Computed values

Calculations on a 2D form of ZrS3 with HSE06 yield an ionization energy of 6.6 eV. With LDA, we obtain for a neutral N interstitial in TaNbC2 in P4/mmm (32-atom cell) a density of states within about 0.4 eV of the Fermi level of 0.303 states/eV per atom. Calculations on neutral antisite vanadium on the Mo sublattice in MoVS4 in P-6m2 (cell size N_atoms = 24) with PBE yield a density of states within about 0.4 eV of the Fermi level of 0.391 states/eV per atom, a spin polarisation near the Fermi level of -19.02 %, a net spin moment of the cell of 3.417 μB and a largest spin moment on one atom of 0.895 μB. Calculations on PbGeF4 in P21 with LDA yield a volume of 14 Å³/atom. Calculations on NbWS2Se2 in P-6m2 with TPSS (remark: doubtful: it includes the strain energy of another functional's geometry) yield an energy of formation of -0.8 eV/atom. With HSE06, we obtain for sanmartinite (ZnWO4) a theoretical widest gap near the Fermi level of 4.125 eV and a theoretical gap between filled and empty levels of 4.125 eV. With WC, we obtain for a (10-10) slab of delta′-NbN in P63/mmc (7.5-Å-thick slab) a density of states within about 0.2 eV of the Fermi level of 0.472 states/eV per atom. Calculations on a neutral Cd vacancy in wurtzite CdSe in P63mc (36-atom cell, Cd-rich) with SevenNet-l3i5 (machine-learned potential) yield a defect formation energy of 2.6 eV. With r2SCAN, we obtain for the (10-10) surface of ZrTi2C3 in P-3m1 (8.2 Å film) a density of states within about 0.2 eV of the Fermi level of 0.596 states/eV per atom. With HSE06@PBE, we obtain for a (100) slab of Zr2O2STe in P21 (5.8-Å-thick slab) an electron affinity of 3.5 eV. Calculations on a 2D form of MoS2 with PBEsol yield an electron affinity of 4.3 eV. With r2SCAN, we obtain for Si substituting for P in hexagonal Li3P in P63/mmc (under +2% of biaxial strain in the (0001) plane, 1 in 18) (remark: doubtful: it includes the strain energy of another functional's geometry) a substitution energy of 3.0 eV. Calculations on a (11-20) slab of NaLaO2 in R-3m (7.3-Å-thick slab) with PBE+D3 yield an ionization energy of 3.4 eV. Calculations on a neutral Sn-on-Si antisite in Sn3SiGe4 in Cm (32-atom cell, from the pure elements) with PBE yield a defect formation energy of 0.0 eV. Calculations on a neutral Te-on-Se antisite (next to 3 Mo) in MoTiSe2Te2 in P3m1 (24-atom cell, from the pure elements) with optB88-vdW (remark: doubtful: it includes the strain energy of another functional's geometry) yield a defect formation energy of 0.7 eV. With LDA, we obtain for Al2InGa9Se12 in P31m (remark: doubtful: it includes the strain energy of another functional's geometry) an energy of mixing from InGa3Se4 and AlGa3Se4 in the P3m1 structure of -4.716 meV/atom. Calculations on Al2In2P2AsSb in Pm with revTPSS yield a hole mass (harmonic mean over directions) of 0.171 m_e and an energy of mixing from In4P2AsSb and Al4P2AsSb in the Pm structure of 14.20 meV/atom. With PBE, we obtain for a (001) slab of B20 NiSi in P213 (8.9-Å-thick slab) a work function of 4.8 eV. As measured, NiSi (Pnma) has a work function of 4.82 eV. With PBE, we obtain for a (11-20) slab of CuPt-ordered GaP0.5As0.5 (6.0-Å-thick slab) an ionization energy of 5.2 eV. With GLLB-SC, we obtain for CdMg3SeTe2S in Pmm2 (remark: doubtful) a hole mass (harmonic mean over directions) of 0.674 m_e. Calculations on the (010) surface of HfTiO4 in P21/m (7.3 Å film) with HSE06 yield a theoretical band gap of 5.0 eV. In the lab, HfTiO4 (orthorhombic, Pbcn) shows an optical gap of 3.42 eV (film, annealed, indirect allowed transition, XPS Hf:Ti 0.38:0.62, optical absorption). Calculations on a (11-20) slab of PbSiC2 in P3m1 (6.8-Å-thick slab) with PBE yield a surface energy of 1.0 J/m2. Calculations on a (100) slab of Y2Si3N4O3 in P-421m (11.4-Å-thick slab) with PBEsol yield a mean distance to the nearest neighbour of 1.755 Å, a distance between the film's outermost nuclei of 10.18 Å and a shortest distance between two atoms of 1.584 Å. With PBEsol, we obtain for a (110) slab of bcc Au (6.9-Å-thick slab) a work function of 5.3 eV. Measurements on Au (fcc, Fm-3m) find a work function of 5.37 eV ((110) face).